GGA-PBE run on SrHfSb4 in Aem2, no. 39, hafnium-site tungsten, 1 in 4 (remark: doubtful) finished: substitution energy E_sub = 2.94 eV
SevenNet-l3i5 (machine-learned potential) run on ScTaC2 in R-3m, no. 166, neutral antisite tantalum on the scandium sublattice, 28-atom cell, from the pure elements finished: E_f = -0.12 eV
GGA-PBEsol run on HfZrTi4N6 in C2/m, no. 12 finished: cell volume per atom = 10.1 Å^3/atom
r2SCAN+rVV10 run on 3R-WS2 in R3m (remark: doubtful: it includes the strain energy of another functional's geometry) finished: formation energy per atom = -0.97 eV/atom [measured: WS2 (C7, P63/mmc): formation enthalpy = -0.8962 eV/atom (298.15 K)]
HSE06@PBE run on AlSb in F-43m, no. 216, (110) slab, 8.8 Å film finished: calculated minimum direct band gap = 1.856 eV [measured: bulk AlSb (zincblende, F-43m): smallest direct gap = 2.22 eV (298 K, electroreflectance)]
GGA-PBEsol run on Sc3InGa2N6 in P3m1 (remark: doubtful) finished: ε∞ (isotropic average) = 6.846
GGA-PBE run on TaWN2 in Imm2, no. 44, (100) slab, 8.8 Å film finished: γ_surf = 2.20 J/m2
GGA-PBE run on Ba2ScTaO6 in P4/mmm, no. 123, neutral oxygen vacancy (next to 2 Sc), 30-atom cell (remark: doubtful: the moment doesn't fit the electron count, so bands are partly filled on this k-mesh) finished: calculated maximum gap around the Fermi energy = 1.920 eV, calculated occupied-unoccupied gap = 0.000 eV [measured: undoped Ba2ScTaO6 (Fm-3m): band gap = 4.66 eV (powder, diffuse reflectance)]
MACE-MPA-0 (machine-learned potential) run on ordered In0.5Al0.5N in R3m, no. 160 finished: formation energy per atom = -0.60 eV/atom
r²SCAN run on SnSSe in Imma, no. 74, (110) slab, 10.6 Å film finished: electron affinity (EA) = 5.19 eV
GGA-PBE run on TiVSi4 in F222, no. 22, (110) slab, 8.1 Å film finished: electronic density of states near the Fermi level (within about 0.2 eV) = 0.672 states/eV per atom
PET-OMat-S (machine-learned potential) run on MnZn in Pm-3m, no. 221 finished: cell volume per atom = 13.6 Å^3/atom [measured: volume = 14.47 Å³/atom (diffraction)]
PBE0@PBE run on Hf2ZrS6 in C2/m, sheet, 1 layer finished: calculated Eg = 2.73 eV
GGA-PBEsol run on Sn3C2Ge in P3m1 finished: electronic density of states near the Fermi level (within about 0.4 eV) = 0.233 states/eV per atom
GGA-PBEsol run on Au in Fm-3m, no. 225, (111) slab, 16.5 Å film finished: vacuum work function = 5.19 eV [measured: work function = 5.31 eV ((111) face)]
GGA-PBE run on ordered PtGe0.5Si0.5 in Pmma, no. 51, (100) slab, 9.9 Å film finished: electronic density of states near the Fermi level (within about 0.2 eV) = 0.185 states/eV per atom
GGA-PBE run on AlCu in R-3m, no. 166, copper-site silver, 1 in 16 finished: electronic density of states near the Fermi level (within about 0.4 eV) = 0.318 states/eV per atom
GGA-PBE run on GaAl2P3 in P1, no. 1, aluminum-site tin (site 2 of 4), 1 in 8 finished: substitution energy E_sub = 1.99 eV
LDA run on wurtzite SiGe in P63mc, (11-20) surface, 7.9 Å film, hydrogen-capped (remark: doubtful: it includes the strain energy of another functional's geometry) finished: surface energy referenced to the bulk and molecular H2 = 0.117 J/m2
SevenNet-l3i5 (machine-learned potential) run on monteponite (CdO) finished: formation energy per atom = -1.02 eV/atom [measured: formation enthalpy = -61.7 kcal/mol, or -1.34 eV/atom (monteponite, 298 K)]
GGA-PBEsol run on beta-quartz GeO2 in P6222, no. 180 finished: formation energy per atom = -1.55 eV/atom [measured: GeO2 (phase not stated): formation enthalpy = -580 kJ/mol (298 K)]
WC run on GeHf3O8 in P-4m2, no. 115 finished: calculated maximum gap around the Fermi energy = 4.607 eV, calculated occupied-unoccupied gap = 4.607 eV
PET-MAD-S 1.6 (machine-learned potential) run on ordered ZnSe0.6Te0.4 in Imm2, no. 44, (100) slab, 6.2 Å film finished: γ_surf = 0.41 J/m2
WC run on ordered Cd0.5Zn0.5S in P3m1, no. 156, (11-20) slab, 7.9 Å film finished: ionization potential (IP) = 6.12 eV